AgThCuS3 in No. 63 by PBEsol -> volume 20.2 Å³/atom
ordered W0.5Mo0.5CO in No. 8 by PBE+D3(BJ) -> volume 10.9 Å³/atom
NaAg3Li4S4 in No. 215, under biaxial strain of +2% in the (001) plane by PBE -> volume 18.9 Å³/atom
YSeH in No. 187, under biaxial strain of +1% in the (0001) plane by PBE -> volume 17.0 Å³/atom
LaBiAl2O6 in No. 155 by MACE-MPA-0 (machine-learned potential) -> volume 11.2 Å³/atom
Sn4AsF4Cl in No. 8 by rev-vdW-DF2 -> volume 21.2 Å³/atom
MnP-type NiSi in No. 62, uniaxially strained by -1.2% along [001] by GFN1-xTB (tight binding) (remark: doubtful: it relaxed to a cell whose proportions differ from the given one's by over 8%) -> volume 13.9 Å³/atom; vs lab value: unstrained NiSi (Pnma): volume 12.10 Å³/atom (diffraction)
ordered Sn0.375Ge0.375Si0.25 in No. 25 by PBEsol -> volume 26.3 Å³/atom